Computed values

crystal & symmetry & system & experiment & theory & result \\
\hline
tetragonal BaMnIn₂O₅ & I4/mcm & - & - & DFT-r2SCAN & ΔHf -1.9 eV atom⁻¹ \\
tetragonal Mg₂Zr₇Pt & P4/mmm & - & - & DFT-r2SCAN & ΔHf -0.2 eV atom⁻¹ \\
rhombohedral NiIrZnAl & R3m & - & - & DFT-r2SCAN & bulk modulus K 203 GPa \\
orthorhombic CuMnO₃ & Imm2 & - & - & DFT-r2SCAN & density 6.01 g/cm3; energy relative to competing phases 81 meV/atom; E_coh 4.56 eV atom⁻¹ \\
orthorhombic CaNi₂O₄ & Imma & - & - & r2SCAN+U & density 4.57 g/cm3; energy relative to competing phases 76 meV/atom \\
tetragonal GdRu₄Si₄ & P4/nmm & - & - & DFT-PBE & ΔHf -0.7 eV atom⁻¹ \\
triclinic Rb₄Pb₃P₄S₁₅ & P1 & - & - & DFT-r2SCAN & ΔHf -0.8 eV atom⁻¹ \\
orthorhombic Li₂SiN₂ & P2₁2₁2₁ & - & - & DFT-HSE06 & computed Eg (direct) 4.94 eV \\
CoCl2·2H2O & Cmce & - & - & DFT-r2SCAN & computed bandgap energy 1.8 eV \\
orthorhombic NaIn₂ & Imma & - & - & DFT-r2SCAN & cell volume per atom 27 Å³ per atom \\
monoclinic PbSnMo₂S₆ & Pc & - & - & DFT-r2SCAN & density 5.32 g/cm3; energy relative to competing phases 24 meV/atom; E_coh 4.30 eV atom⁻¹ \\
orthorhombic BeMoO₄ & C222₁ & - & - & r2SCAN+U & ΔHf -2.3 eV atom⁻¹ \\
monoclinic NaAsTeSe & Cc & - & - & DFT-r2SCAN & cell volume per atom 29 Å³ per atom \\
cubic CeMgAg₂ & Fm3̄m & - & - & DFT-PBE & ΔHf -0.2 eV atom⁻¹ \\
orthorhombic Tl₂AgVS₄ & Fddd & gap: HSE06, wavelength: 589, thickness: 500 & - & r2SCAN+rVV10 & computed Kane energy EP of the lowest direct interband transition 0.11 eV \\
Th2Co9Ni8 & R-3m & - & - & DFT-r2SCAN & ΔHf -0.2 eV atom⁻¹ \\
cubic Rb₂SiF₆ & - & - & - & DFT-PBE & net magnetization 0.0 Bohr magnetons per atom \\
rhombohedral RbLiCd₃S₄ & R3m & - & - & DFT-r2SCAN & net magnetization 0.0 Bohr magnetons per atom \\
orthorhombic TlAuSe & Pmma & - & - & DFT-PBEsol & density 9.32 g/cm3; density of states at the Fermi level 0.11 per eV per atom \\
orthorhombic AcInNb₂O₇ & Amm2 & - & - & DFT-r2SCAN & ΔHf -2.9 eV atom⁻¹ \\
tetragonal MgGa₂Te₄ & I4̄ & - & - & DFT-PBE & computed Eg (direct) 1.44 eV \\
orthorhombic Pd₃B & Pnma & - & volume 12.49 Å³/atom (diffraction) & DFT-r2SCAN & cell volume per atom 13 Å³ per atom \\
cubic Sr₂NiTaO₆ & Fm3̄m & - & - & r2SCAN+U & ΔHf -2.8 eV atom⁻¹ \\
monoclinic K₃Cr₂AgAs₄ & C2/m & - & - & DFT-r2SCAN & density 3.88 g/cm3; energy relative to competing phases 138 meV/atom; E_coh 2.73 eV atom⁻¹ \\
orthorhombic BaSrThO₄ & Pmc2₁ & - & - & DFT-r2SCAN & ΔHf -3.4 eV atom⁻¹ \\
rhombohedral BeNiCo₃O₈ & R3m & - & - & r2SCAN+U & density 5.31 g/cm3; energy relative to competing phases 106 meV/atom \\
cubic Sr₂NiMnO₆ & Fm3̄m & - & - & DFT-r2SCAN & maximum on-site magnetic moment 2.57 μB; μ0M 0.40 T; magnitude of the spin polarisation P at the Fermi energy 4 %; min(E_non-FM) − EFM 23 meV per magnetic atom \\
hexagonal VWC₂ & P6₃/mmc & - & - & DFT-r2SCAN & density 11.11 g/cm3; E_coh 7.21 eV atom⁻¹; density of states at the Fermi level 0.334 per eV per atom \\
orthorhombic MgPdCu & Pnma & - & - & DFT-r2SCAN & net magnetization 0.0 Bohr magnetons per atom \\
monoclinic CuMnO(PO₄) & C2/c & - & - & r2SCAN+U & net magnetization 0.4 Bohr magnetons per atom \\
rhombohedral MgSnO₃ & R32 & - & - & r2SCANh & ΔHf -2.3 eV atom⁻¹ \\
L12 GdAl₃ & - & - & - & DFT-r2SCAN & net magnetization 0.0 Bohr magnetons per atom \\